As measured, HfPd3 (P63/mmc) has a = 5.595, c = 9.192 Å (diffraction). Within DFT (PBEsol), D024 HfPd₃ (space group P6₃/mmc) is found to have a volumetric mass density of 13.35 g/cc, a nearest-neighbor distance averaged over all atoms of 2.777 Å, an a-axis lattice constant of 5.588 Å, a cell parameter along the c axis of 9.160 Å and a ⟨d⟩ from the Hf site to its 12 NNs of 2.801 Å. Within DFT (PBEsol), V6WMo (space group P4/mmm) is found to have a computed Eg of 0.00 eV. Within DFT-LDA, Hf4ZrSe8Te2 (space group P3m1) (at 8 GPa) is found to have an electronic DOS in a window of about ±0.4 eV centered on the Fermi energy of 0.216 states/eV per atom. Within MACE-MPA-0+D3(BJ) (machine-learned potential), a 2D slab of CdBr₂ (-1% in-plane uniaxial strain perpendicular to the shortest lattice vector) (remark: without LO-TO splitting) is found to have a maximum zone-center phonon frequency (no LO-TO splitting) of 177 cm^-1.